Calculated properties

| Crystal | Space group | System | Theory | Remark | Result | observed |
|---|---|---|---|---|---|---|
| BaRhAl2 | No. 166 | - | r²SCAN | - | heat of formation -0.6 eV atom⁻¹ | - |
| Ta3CN2 | No. 8 | - | r²SCAN | - | electrical resistivity at 300 K 26 micro-ohm cm | - |
| W2Ti | No. 63 | - | r²SCAN | - | volume per atom 16 Å³/atom | - |
| Zr3AgZn2 | No. 123 | -0.8% equibiaxial strain in (001) | r²SCAN | without LO-TO splitting | top zone-centre optical mode 187 cm-1 | - |
| SrAgLiSi2 | No. 119 | fixed SrAgCuSi2 cell | r²SCAN | - | ρ_0λ along c 11.37 10⁻¹⁶ Ω m² | - |
| SrAgO2 | No. 12 | - | r²SCAN | - | a-axis lattice constant 7.231 Å; lattice constant b 9.510 Å; lattice parameter c 3.586 Å; ρ_calc 6.127 g/cm³; mean nearest-neighbour (NN) spacing 2.172 Å; ∠(a, c) of the conventional cell 90.76 deg | - |
| half-Heusler HfCoBi | - | - | r²SCAN | without LO-TO splitting | top zone-centre optical mode 220 cm-1 | - |
| Sc2YAlN4 | No. 156 | - | r²SCAN | - | heat of formation -1.7 eV atom⁻¹ | - |
| GaAlBAs3 | No. 20 | - | PET-MAD-S 1.6 (machine-learned potential) | without LO-TO splitting | top zone-centre optical mode 581 cm-1 | - |
| ZrFeCo4 | No. 216 | - | EAM (force field) | - | mixing enthalpy with respect to F-43m ZrCo5 and F-43m ZrFe5 -42.23 meV atom⁻¹; Poisson's ratio ν_H in the Hill approximation 0.335; longitudinal acoustic velocity (polycrystalline average) 5.865 km/s; aggregate shear-wave velocity V_S 2.920 km/s; elastic-constant Debye temperature T_D 419.8 K | - |
| Ti2AuNi3Al2 | No. 115 | - | HSE | - | computed band gap 0.0 eV | - |
| 2H-SiC | P63mc | +2.4% biaxial strain in the (11-20) plane | GGA-PBEsol | without LO-TO splitting | top zone-centre optical mode 779 cm-1 | unstrained SiC (3-layer polytype, F-43m): highest zone-centre phonon = 795 cm⁻¹ (Raman) |
| BaMgSe2O6 | No. 148 | - | r²SCAN+D3(BJ) | - | volume per atom 15 Å³/atom | - |
| PdCu4 | No. 87 | - | WC | - | density of states within about 0.2 eV of the Fermi energy 0.328 states/eV per atom | - |
| Pt5Zn3 | No. 166 | - | GGA-PBEsol | - | electrical resistivity at 300 K 10 micro-ohm cm | - |
| thallium fluoride | No. 129 | - | vdW-DF3-opt2 | - | volume per atom 21 Å³/atom | volume = 21.91 Å³/atom (diffraction) |
| Ba2MgIn3 | No. 8 | under an applied pressure of 2 GPa | r²SCAN | without LO-TO splitting | top zone-centre optical mode 228 cm-1 | - |
| SrYSi4 | No. 119 | - | r²SCAN+SOC | - | volume per atom 21 Å³/atom | - |
| SnGe4C | No. 119 | under an applied pressure of 1 GPa | PET-OMat-S (machine-learned potential) | without LO-TO splitting | top zone-centre optical mode 467 cm-1 | - |
| LaEuPd6Au4 | No. 71 | - | r²SCAN | - | volume per atom 19 Å³/atom | - |
| PtAgCuAl3 | No. 25 | - | r²SCAN | - | a-axis lattice constant 4.137 Å; lattice constant b 4.141 Å; lattice parameter c 5.987 Å; ρ_calc 7.243 g/cm³; mean nearest-neighbour (NN) spacing 2.507 Å | - |
| LiZrPtIn | No. 216 | - | vdW-DF3-opt2 | without LO-TO splitting | top zone-centre optical mode 366 cm-1 | - |
| ordered Ga0.75Al0.25N | No. 121 | -1.5% axial strain in the [001] direction | GFN1-xTB (tight binding) | - | volume per atom 13 Å³/atom | - |
| CaMg3C4N8 | R-3m | - | r²SCAN | - | heat of formation -0.9 eV atom⁻¹ | - |